First-principles data

InAg3La2 (space group No. 8) | SG4 | mean atomic volume 24 Å³ per atom
CoRhRu2 (space group No. 10) | SevenNet-l3i5 (machine-learned potential) | mean atomic volume 13 Å³ per atom
Na2PtSe2 (space group Cmc21), +1.2% uniaxial strain along [010] | DFT (LDA) | mean atomic volume 21 Å³ per atom
germanium (space group No. 166) | DFT-r2SCAN | mean atomic volume 19 Å³ per atom [measured: Ge (Fd-3m): volume 22.63 Å³/atom (298 K, diffraction)]
platinum digermanide (space group No. 58), uniaxial strain ε = +3.6% along [001] | BEEF-vdW | mean atomic volume 19 Å³ per atom [measured: unstrained PtGe2 (Pnnm): volume 17.39 Å³/atom (diffraction)]
CuBiSe2 (space group R3m) | r²SCAN+SOC | mean atomic volume 28 Å³ per atom
GaNi4La (space group No. 65) | DFT (LDA) | mean atomic volume 14 Å³ per atom
BaSiS3 (space group C2/m) | MS-PBEl | mean atomic volume 27 Å³ per atom
Ta2Hf2CN3 (space group No. 156) | HISS | mean atomic volume 11 Å³ per atom
Tl2LaAcSe4 (space group No. 10) | SG4 | mean atomic volume 32 Å³ per atom
ordered MgAs0.5P3.5 (space group No. 1), biaxial ε_∥ = +2%, (001) plane | DFT (LDA) | mean atomic volume 20 Å³ per atom
Mo2HfSi2C5 (space group No. 156) | MACE-MPA-0 (machine-learned potential) | mean atomic volume 13 Å³ per atom
Cu2AgFrTeSe (space group No. 8), 1:1 superlattice | PET-MAD-S 1.6+D3(BJ) (machine-learned potential) (remark: doubtful: it relaxed to a cell whose proportions differ from the given one's by over 8%) | mean atomic volume 33 Å³ per atom
IrZrGe (space group No. 187) | vdW-DF-cx | mean atomic volume 17 Å³ per atom
Sn2Cr (space group No. 139) | vdW-DF3-opt1 | mean atomic volume 18 Å³ per atom [measured: Sn2Cr (Fddd): volume 19.60 Å³/atom (diffraction)]
NiScAs (space group No. 216), biaxial ε_∥ = -1%, (001) plane | AM05 | mean atomic volume 16 Å³ per atom
ordered BeTe0.5Se0.5 (space group No. 65) | DFT-PBEsol | mean atomic volume 20 Å³ per atom
AuCuBeSiSe4 (space group No. 82) | DFT-PBEsol | mean atomic volume 21 Å³ per atom
ZrTiGe2O8 (space group Immm), at 5 GPa | rev-vdW-DF2+U | mean atomic volume 11 Å³ per atom
PdHf2Si2 (space group No. 71) | DFT-PBEsol | mean atomic volume 16 Å³ per atom
ordered Ba0.5Sr0.5Zn2 (space group No. 191) | WC | mean atomic volume 24 Å³ per atom
V3Te2 (space group No. 139) | r²SCAN+rVV10 | mean atomic volume 19 Å³ per atom
Al4NPAs2 (space group P-42m), +2% biaxial strain in the (001) plane | DFT-PBEsol | mean atomic volume 19 Å³ per atom
ZnInMgSr (space group No. 160) | DFT-r2SCAN | mean atomic volume 28 Å³ per atom